Calculated properties

Within DFT-PBEsol, Cr4Zn2CN (space group P-3m1) is found to have a mean atomic volume of 10.6 Å³/atom.
Within DFT-PBEsol, Zr2GaB (space group R-3m) ((11-20)-plane biaxial strain: +1%) is found to have a mean atomic volume of 17.4 Å³/atom.
Co4PtAl5 (space group P4/mmm) ((001)-plane biaxial strain: +1.6%) was studied in SevenNet-l3i5 (machine-learned potential), where its mean atomic volume equals 12.3 Å³/atom.
Within PET-MAD-S 1.6 (machine-learned potential), Ru7Pt (space group Fmm2) (under uniaxial strain of +2% in the [010] direction) is found to have a mean atomic volume of 13.9 Å³/atom.
Within SevenNet-l3i5 (machine-learned potential), Ca2CdPBi (space group Cmc2_1) (under uniaxial strain of -0.75% in the [100] direction) (remark: doubtful: it relaxed to a cell whose proportions differ from the given one's by over 8%) is found to have a mean atomic volume of 27.4 Å³/atom.
Within rev-vdW-DF2, Bi2AsSe2 (space group C2/m) (at p = 8 GPa) is found to have a mean atomic volume of 24.1 Å³/atom.
Within DFT-PBEsol, Ta4Re (space group I4/m) is found to have a mean atomic volume of 17.0 Å³/atom.
Experiment gives U3O8 (C222) a volume of 15.08 Å³/atom (diffraction). Within rVV10+U, hexagonal U3O8 (remark: doubtful) is found to have a mean atomic volume of 16.1 Å³/atom.
Mg2LaTaO6 (space group R-3) was studied in DFT-PBEsol, where its mean atomic volume equals 12.8 Å³/atom.
Within HISS+SOC, Sr2Cu2BiSb (space group P-4m2) is found to have a mean atomic volume of 26.7 Å³/atom.
LuAlH6 (space group R-3m) was studied in DFT-PBEsol, where its mean atomic volume equals 7.8 Å³/atom.
Experimentally, CF4 (C2/c) at ambient pressure has a volume of 13.32 Å³/atom (diffraction). Within rev-vdW-DF2, α-CF4 (space group C2/c) (at 2 GPa) is found to have a mean atomic volume of 11.0 Å³/atom.